Computed values

1. AlB2P2Sb (P3m1), at 2.5 GPa: PET-OMat-S+D3(BJ) (machine-learned potential) (remark: without LO-TO splitting) highest zone-center phonon frequency 743 cm⁻¹
2. Ruddlesden–Popper KLaTiO4: r2SCAN meta-GGA volume 14.2 Å³ per atom [measured: volume = 14.20 Å³/atom (298 K, diffraction)]